{"compound": "trigonal MgHgO₂", "space_group": "P3m1", "method": "MACE-MPA-0 (machine-learned potential)", "remark": "without LO-TO splitting", "highest zone-center phonon [cm-1]": 536}
{"compound": "orthorhombic WHfIr₂O₈", "space_group": "Pmmm", "method": "MACE-MPA-0 (machine-learned potential)", "remark": "without LO-TO splitting", "highest zone-center phonon [cm-1]": 719}
{"compound": "orthorhombic HfPdSi₂", "space_group": "Pmma", "method": "DFT-PBEsol", "density of states within about 0.2 eV of the Fermi level [states/eV per atom]": 0.487}
{"compound": "SnO (tin(II) oxide)", "system": "two-dimensional crystal, +4% in-plane biaxial strain", "method": "PET-OMAD-S (machine-learned potential)", "lowest optical phonon at the zone centre (negative if imaginary) [cm⁻¹]": 101.4}
{"compound": "rhombohedral V₂Te₃", "space_group": "R3̄", "system": "under biaxial strain of +2% in the (0001) plane", "method": "DFT-PBE", "strain normal to the (0001) plane [%]": -1.928}
{"compound": "FeRhO4", "system": "sheet", "method": "DFT (LDA)", "work function [eV]": 7.43}
{"compound": "rhombohedral MgInAlO₄", "space_group": "R3m", "system": "at 3 GPa", "method": "DFT-PBE", "lattice constant a [Å]": 3.296, "lattice constant c [Å]": 25.24, "density [g/cm³]": 4.827, "mean distance to the nearest neighbour [Å]": 1.948, "shortest distance from Al to its first shell of neighbours [Å]": 1.861, "longest distance from Al to its first shell of neighbours [Å]": 1.903}
{"compound": "2H-stannic sulfide", "system": "under biaxial strain of -2.4% in the (0001) plane", "method": "PBE+D3(BJ)", "strain normal to the (0001) plane [%]": 2.017}
{"compound": "monoclinic PtNi₂", "space_group": "P2₁/m", "system": "ISPIN = 1", "method": "WC", "remark": "doubtful: it includes the strain energy of another functional's geometry", "energy relative to the ferromagnetic start [meV per Ni atom]": 46.78}
{"compound": "Fe4P", "space_group": "Pm-3m", "method": "DFT-PBE", "density of states within about 0.2 eV of the Fermi level [states/eV per atom]": 0.971, "spin polarisation near the Fermi level [%]": -67.62, "largest spin moment on one atom [μB]": 3.209}
{"compound": "rhombohedral Ge₃Si", "space_group": "R3m", "system": "under biaxial strain of -1% in the (101̄0) plane", "method": "Tersoff (force field)", "lowest optical phonon at the zone centre (negative if imaginary) [cm⁻¹]": 118.1}
{"compound": "cubic Ru₃Pt", "space_group": "Pm3̄m", "system": "in the Fe₃Pt lattice", "method": "DFT (LDA)", "density of states within about 0.2 eV of the Fermi level [states/eV per atom]": 0.689, "mean Fermi velocity [10⁵ m/s]": 8.454}
{"compound": "wurtzite indium monophosphide", "system": "+2% uniaxial strain parallel to [0001]", "measured": "InP (P63mc): band gap 1.42 eV (nanostructure, 300 K, photoluminescence)", "method": "GW (G0W0 from PBE)", "computed smallest direct gap [eV]": 0.960}
{"compound": "orthorhombic Sr₂HfTiO₆", "space_group": "Amm2", "method": "DFT-PBEsol", "electron effective mass [m_e]": 2.17}
{"compound": "chalcopyrite zinc germanium diarsenide", "system": "under biaxial strain of +4.5% in the (001) plane", "measured": "unstrained ZnGeAs2 (I-42d): band gap 1.15 eV", "method": "DFT-r2SCAN", "remark": "doubtful: the gap is so narrow that the bands may be crossed or inverted", "computed smallest direct gap [eV]": 0.081}
{"compound": "monoclinic SnSi₇C₅Ge₃", "space_group": "Pm", "system": "under biaxial strain of -0.75% in the (010) plane", "method": "DFT-PBEsol", "density of states within about 0.4 eV of the Fermi level [states/eV per atom]": 0.203, "energy relative to the unstrained cell [meV/atom]": 1.385, "mean in-plane stress, positive in tension [GPa]": -2.102}
{"compound": "rhombohedral PbB₂SnO₆", "space_group": "R3̄", "method": "PW91", "hole mass (harmonic mean over directions) [m_e]": 1.855}
{"compound": "InGaAlP3", "space_group": "Cm", "method": "DFT-r2SCAN", "density [g/cm³]": 3.832, "mean distance to the nearest neighbour [Å]": 2.390, "lattice constant a [Å]": 13.14, "lattice constant b [Å]": 3.956, "lattice constant c [Å]": 5.614, "β of the conventional cell [°]": 115.3}
{"compound": "rhombohedral AuInSTe", "space_group": "R3m", "method": "PET-OMAD-S (machine-learned potential)", "formation energy [eV/atom]": -0.16}
{"compound": "LaCu2", "space_group": "P6/mmm", "measured": "volume 20.76 Å³/atom (diffraction)", "method": "DFT-PBEsol", "volume [Å³/atom]": 19.7}
{"compound": "monoclinic In₃GaSe₄", "space_group": "Cm", "method": "PBE+D3", "electron effective mass [m_e]": 0.07}
{"compound": "hexagonal Au₄MgGe", "space_group": "P6̄m2", "method": "DFT-PBE", "density [g/cm³]": 13.39, "mean distance to the nearest neighbour [Å]": 2.746, "lattice constant a [Å]": 4.716, "lattice constant c [Å]": 5.696, "mean distance from the Au site to its first shell of neighbours [Å]": 2.995}
{"compound": "trigonal W₃Mo₅N₈", "space_group": "P3̄m1", "system": "-1% uniaxial strain parallel to [11̄00]", "method": "PET-OMat-S (machine-learned potential)", "volume [Å³/atom]": 10.1}
{"compound": "trigonal MgCuSSe", "space_group": "P3m1", "method": "MACE-MPA-0 (machine-learned potential)", "formation energy [eV/atom]": -0.70}